r²SCAN run on tetragonal Zr6ZnIn [P4/mmm] finished: imaginary part of the interband dielectric function at 3 eV = 14, imaginary part of the interband dielectric function at 5 eV = 5.7
r2SCAN+U shifted to the HSE06 gap run on monoclinic LiTlMoF6 [C2] finished: RI (long-wavelength limit) = 1.63, high-frequency dielectric constant = 2.65, optical constant n at 589 nm = 1.67, long-wavelength birefringence = 0.046, optical birefringence at 589 nm = 0.065, photon energy at which the direct absorption coefficient reaches 1 μm⁻¹ = 2.39 eV
r²SCAN run on RbKCdPb [Ama2] finished: occupation n_4p per Rb atom = 6.0, VBM-referenced center of mass of the occupied Rb 4p partial DOS = -12.63 eV, occupation n_3p per K atom = 6.0, VBM-referenced center of mass of the occupied K 3p partial DOS = -15.54 eV, occupation n_4d per Cd atom = 10, VBM-referenced center of mass of the occupied Cd 4d partial DOS = -8.94 eV
r2SCAN+rVV10 run on orthorhombic Ba5Sb9 [Fdd2] finished: cell volume per atom = 37.6 Å^3/atom
r²SCAN run on trigonal BiRhGeO6 [P-31c] finished: volume scaling exponent of the magnetic moment = 2.67, bulk modulus B = 122 GPa
r2SCAN+rVV10 run on orthorhombic K2TiSeS2 [Cmcm] finished: occupation n_3p per S atom = 4.9, VBM-referenced center of mass of the occupied S 3p partial DOS = -2.30 eV
r²SCAN run on rhombohedral Cu4SnP10 [R3m] finished: electron mass m* in the basal (ab) plane = 0.25 m_0, electron effective mass along c = 0.19 m_0
r2SCAN shifted to the HSE06 gap + spin-orbit coupling run on hexagonal WTeSe [P-6m2] finished: theoretical absorption edge offset above Eg = 0.67 eV, photon energy at which the direct absorption coefficient reaches 10 μm⁻¹ = 1.69 eV, 589 nm absorption coefficient due to k-conserving transitions = 20 per μm, maximum theoretical PV efficiency for a 0.5-micrometer-thick absorber (direct absorption only) = 12.8 %
r2SCAN+U run on monoclinic Na3Mg2NpO6 [C2/m] finished: Np magnetic moment = 1.85 Bohr magnetons
r2SCAN+rVV10 run on Ba4IrCuZn2 [P-6m2] finished: ⟨q_Bader⟩(Ba) = 0.79 e, ⟨q_Bader⟩(Ir) = -1.58 e, ⟨q_Bader⟩(Cu) = -0.84 e, ⟨q_Bader⟩(Zn) = -0.37 e
r2SCAN+U run on triclinic MnV(PO4)2F2 [P-1] finished: elastic constant C24 = -34.8 GPa, elastic constant C25 = -9.0 GPa, elastic constant C26 = 17.3 GPa, elastic constant C34 = -16.3 GPa, elastic constant C35 = 3.8 GPa, elastic constant C36 = 9.6 GPa
r²SCAN run on orthorhombic MgRuZn [Imma] finished: B0 = 129 GPa
r²SCAN run on hexagonal BaSrNi4Ge2 [P-6m2] finished: minimum Ni–Ge interatomic distance = 2.40 Å, minimum Sr–Ni interatomic distance = 2.95 Å, minimum Ba–Ni interatomic distance = 3.11 Å
HSE06 run on SiO2 [C2221] finished: theoretical Eg (direct) = 7.49 eV, theoretical E_gap with SO coupling = 7.49 eV; vs expt.: SiO2 (P42/mnm): optical gap = 8.75 eV (single crystal, 290 K, optical absorption threshold); SiO2 (amorphous, fused silica): band gap = 9.0 eV (298 K)
HSE06 run on trigonal TlYVCl6 [P-31c] finished: theoretical Eg (direct) = 4.01 eV, theoretical E_gap with SO coupling = 3.74 eV
r²SCAN run on orthorhombic NbVRh [Imma] finished: occupation n_4d per Nb atom = 4.2, band center ε_4d − EF of occupied Nb states = -2.11 eV, occupation n_3d per V atom = 3.9, band center ε_3d − EF of occupied V states = -1.97 eV, occupation n_4d per Rh atom = 8.2, band center ε_4d − EF of occupied Rh states = -3.62 eV